Simulation summary

* Li3SbNi2O6 [C2/m]: PBE+U a 5.225 Å, b-axis length 9.042 Å, unit-cell parameter c 5.194 Å, lattice parameter β (conventional cell) 109.7 deg [lab value: a = 5.183, b = 8.968, c = 5.158 Å (powder, X-ray diffraction, on the paper's own axes)]
* B1 strontium selenide, +3% biaxial strain in the (001) plane: GW (G0W0@PBE) calculated min. direct gap 4.127 eV [lab value: unstrained SrSe (NaCl type, Fm-3m): smallest direct gap 4.47 eV (single crystal, 2 K, direct gap at X point)]
* CsCl-type LaIn: DFT-r2SCAN stiffness matrix element C44 39.95 GPa, Poisson's ratio (Voigt–Reuss–Hill average) 0.311, longitudinal wave velocity of the polycrystalline aggregate 3.447 km s⁻¹, S-wave velocity of the polycrystalline material 1.805 km s⁻¹, Debye temperature from elastic constants 191.3 K
* Ge2CO2 [I-4m2], -3% biaxial strain in the (001) plane: PBE+D3(BJ) volume 11.9 Å³ per atom
* anatase (titania), -0.75% biaxial strain in the (001) plane: DFT-PBEsol volume 11.3 Å³ per atom [lab value: unstrained TiO2 (I41/amd): volume 11.37 Å³/atom (298 K, diffraction)]
* D023-Ga3Zr: DFT-r2SCAN volume 17.0 Å³ per atom
* HfVMoC2 [R3m]: DFT-PBE ΔEf -0.49 eV atom⁻¹
* GeHf2O6 [C2]: HSE06@PBE calculated min. direct gap 6.118 eV
* antifluorite K2O [Fm-3m]: PET-OMAD-S (machine-learned potential) volume 21.2 Å³ per atom [lab value: volume 22.22 Å³/atom (diffraction)]
* FeBiSc2O6 [R3], +4.5% biaxial strain in the (11-20) plane: PET-OMat-S (machine-learned potential) volume 13.1 Å³ per atom
* Hf2S3Se [P3m1], +1.12% shear strain between [0001] and [11-20]: DFT (LDA) (remark: doubtful) electron effective mass 0.54 m₀
* ZnCdMg2Te4 [R3m]: DFT-PBE hole effective mass (harmonic mean over directions) 0.282 m₀
* Pb9Sn4Si3 [P3m1]: DFT (LDA) volume 32.4 Å³ per atom
* Al3P2As [P3m1]: DFT-PBEsol a 3.917 Å, unit-cell parameter c 9.595 Å, ρ 2.836 g/cm^3, mean distance to the closest neighbouring atom 2.382 Å, distance from arsenic to the closest atom in its first coordination shell 2.425 Å, longest As bond length in the first coordination shell 2.454 Å
* YInAlN3 [P21], +1.2% shear strain between [100] and [010]: DFT-PBEsol mean distance to the closest neighbouring atom 1.997 Å, distance from nitrogen to the closest atom in its first coordination shell 1.883 Å, longest N bond length in the first coordination shell 1.922 Å
* NbTiCrN3 [P-3m1], P-3m1 order with 33% unlike pairs: DFT-PBE electronic density of states near the Fermi level (within about 0.4 eV) 0.385 states/eV per atom, spin polarization near EF -5.77 %, maximum spin magnetic moment on a single atom 2.658 Bohr magnetons
* GaP (gallium(III) phosphide), +2% uniaxial strain along [110]: DFT-PBEsol ρ 4.104 g/cm^3, mean distance to the closest neighbouring atom 2.358 Å, distance from gallium to the closest atom in its first coordination shell 2.358 Å, longest Ga bond length in the first coordination shell 2.373 Å, mean transverse normal strain -0.460 % [lab value: unstrained GaP (zincblende, F-43m): density 4.13 g/cm³ (300 K)]
* ZrHf3O8 [P-42m]: B3LYP calculated min. direct gap 6.477 eV
* FeOCl-type titanium nitride bromide, +1.5% biaxial strain in the (001) plane, other dimensions held: PBE+D3(BJ) (remark: doubtful) hole effective mass (harmonic mean over directions) 0.259 m₀
* Cd4BeSe2Te3 [Cm]: DFT-PBEsol volume 28.8 Å³ per atom
* Ga6ScLuN8 [C2/m]: DFT-r2SCAN Lu-site bond length averaged over the 6 nearest neighbours 2.243 Å
* PtMnTe2 [Imm2]: DFT-PBEsol volume 21.1 Å³ per atom
* rock-salt indium(III) nitride, -2.25% biaxial strain in the (001) plane, other dimensions held: MS2 calculated min. direct gap 1.315 eV [lab value: unstrained InN (P63mc): band gap 0.7 eV (photoluminescence)]
* HgCs2GeBr6 [P4/mmm]: PET-MAD-S 1.6 (machine-learned potential) ΔEf -1.33 eV atom⁻¹